AM05 gives trigonal Ir₃CoAl₆ (space group No. 156) a density of states within about 0.2 eV of the Fermi level of 0.575 states/eV per atom. LDA (VWN) gives Si2SeCTe5 (space group P3m1) (at 2 GPa) (remark: doubtful) a density of states within about 0.2 eV of the Fermi level of 0.164 states/eV per atom. DFT-PBEsol predicts that InBaH3 (space group Pm-3m) has a density of states within about 0.2 eV of the Fermi level of 0.396 states/eV per atom. DFT-PBE predicts that VMn2Si (space group Fm-3m) has a density of states within about 0.2 eV of the Fermi level of 0.670 states/eV per atom, a mean Fermi velocity of 2.471 10⁵ m/s, a spin polarisation near the Fermi level of -44.11 % and a largest spin moment on one atom of 0.561 μB. DFT-PBEsol gives hexagonal LaMg₃Si₂ (space group No. 191) a density of states within about 0.2 eV of the Fermi level of 0.492 states/eV per atom. WC predicts that orthorhombic SrRuO₃ (space group No. 63) has a density of states within about 0.2 eV of the Fermi level of 0.617 states/eV per atom. DFT-PBE predicts that B1 ZrN has a density of states within about 0.2 eV of the Fermi level of 0.328 states/eV per atom, a mean Fermi velocity of 10.31 10⁵ m/s, a shear modulus (Hill average) of 147.8 GPa, a Young's modulus (Hill average) of 367.8 GPa, an elastic constant C11 of 513.0 GPa and an elastic constant C12 of 102.9 GPa. Measurements on it find a shear modulus of 160 GPa, a Young's modulus of 510 GPa (fcc), a C11 of 471 GPa (rock salt) and a C12 of 88 GPa (295 K, neutron scattering). DFT-PBEsol predicts that TiMo3C4 (space group C2/m) (-0.5% biaxial strain in the (001) plane) has a density of states within about 0.2 eV of the Fermi level of 0.440 states/eV per atom, an energy relative to the unstrained cell of 1.237 meV/atom and a mean in-plane stress, positive in tension of -3.604 GPa. r2SCAN+rVV10 predicts that orthorhombic CdGa₂As₂ (space group No. 65) has a density of states within about 0.2 eV of the Fermi level of 0.360 states/eV per atom. DFT-r2SCAN predicts that tetragonal V₂MnCo (space group No. 123) (remark: doubtful) has a density of states within about 0.2 eV of the Fermi level of 0.557 states/eV per atom, a mean Fermi velocity of 3.048 10⁵ m/s, a spin polarisation near the Fermi level of 55.97 % and a largest spin moment on one atom of 1.378 μB. DFT-r2SCAN gives NbGeSiO6 (space group P2) a density of states within about 0.2 eV of the Fermi level of 0.247 states/eV per atom. DFT-r2SCAN gives TiWO4 (space group Cmmm) (+2.4% biaxial strain in the (001) plane) a density of states within about 0.2 eV of the Fermi level of 0.622 states/eV per atom. DFT-PBE predicts that cubic Pd₃Pt (space group No. 221) (lattice fixed to that of Fe₃Pt) has a density of states within about 0.2 eV of the Fermi level of 1.584 states/eV per atom, a mean Fermi velocity of 3.289 10⁵ m/s, a shear modulus (Hill average) of 108.4 GPa, a Young's modulus (Hill average) of 299.8 GPa, an elastic constant C11 of 506.4 GPa and an elastic constant C12 of 383.8 GPa. rSCAN predicts that tetragonal RbWN₂F (space group No. 123) has a density of states within about 0.2 eV of the Fermi level of 0.350 states/eV per atom. rev-vdW-DF2 gives FeVN2Cl2 (space group P-6m2) a density of states within about 0.2 eV of the Fermi level of 0.443 states/eV per atom, a spin polarisation near the Fermi level of 17.72 % and a largest spin moment on one atom of 3.401 μB. DFT-r2SCAN predicts that rhombohedral Mn₂NiCu (space group No. 160) (under +2.4% shear between [0001] and [112̄0]) has a density of states within about 0.2 eV of the Fermi level of 1.188 states/eV per atom, a mean Fermi velocity of 2.470 10⁵ m/s, an energy relative to the unstrained cell of 1.498 meV/atom and a shear stress of 1.880 GPa.